{"formula": "Pb4SSeTe2", "sg": "Imma", "xc": "PET-OMAD-S (machine-learned potential)", "volume per atom [Å3/atom]": 30.1}
{"formula": "monoclinic Cd3Pb3Se2Te4", "sg": "Cm, #8", "case": "cell parameters taken from Cd3Hg3Se2Te4", "xc": "DFT (PBEsol)", "calculated min. direct gap [eV]": 0.772}
{"formula": "rhombohedral C2N2TaZr3", "sg": "R-3m, #166", "xc": "vdW-DF-cx", "calculated bandgap [eV]": 0.00}
{"formula": "L10 CoPt", "sg": "P4/mmm, #123", "case": "(001) in-plane biaxial strain of -2.25%, no out-of-plane cell relaxation", "xc": "r2SCAN meta-GGA", "magnetic moment per atom [Bohr magnetons per atom]": 1.19, "measured": "unstrained CoPt (P4/mmm): net moment 1.2 μB/atom"}
{"formula": "rhombohedral Co9CuTiW", "sg": "R3m, #160", "xc": "EAM (force field)", "elastic stiffness coefficient c44 [GPa]": 41.61, "ν (Hill average)": 0.430, "aggregate compressional wave velocity V_P [km s⁻¹]": 4.561, "transverse sound velocity v_t of the polycrystalline aggregate [km s⁻¹]": 1.603, "Θ_D (elastic) [K]": 236.3}
{"formula": "ScPt5Sb", "sg": "P4/mmm", "xc": "r²SCAN+D3(BJ)", "volume per atom [Å3/atom]": 17.0}
{"formula": "rhombohedral LaLiS2", "sg": "R-3m, #166", "xc": "sX-LDA", "calculated min. direct gap [eV]": 2.997, "hole conductivity effective mass (directional harmonic mean) [m_0]": 0.822}
{"formula": "hexagonal BrI", "sg": "P63/mmc, #194", "xc": "HSE06+D3(BJ)", "density of states N(E) averaged over approximately E_F ± 0.2 eV [states/eV per atom]": 0.637, "⟨v_F⟩ [10⁵ m/s]": 1.577}
{"formula": "tetragonal CuInMg2S4", "sg": "I-42m, #121", "xc": "PBE0", "calculated min. direct gap [eV]": 3.163}
{"formula": "cubic Co4IrZr", "sg": "F-43m, #216", "case": "[001] axis strained uniaxially by +1.5%", "xc": "r2SCAN meta-GGA", "volume per atom [Å3/atom]": 12.9}
{"formula": "monoclinic Hf2S5SeV", "sg": "Cm, #8", "xc": "rVV10", "minimum first-shell distance around V [angstrom]": 2.423, "longest V bond length in the first coordination shell [angstrom]": 2.525}
{"formula": "orthorhombic O5TaV", "sg": "Pmc21, #26", "case": "(001) biaxial strain, ε = +4.5%", "xc": "DFT (PBEsol)", "longest Ta bond length in the first coordination shell [angstrom]": 2.045, "strain perpendicular to the (001) plane [%]": -3.192}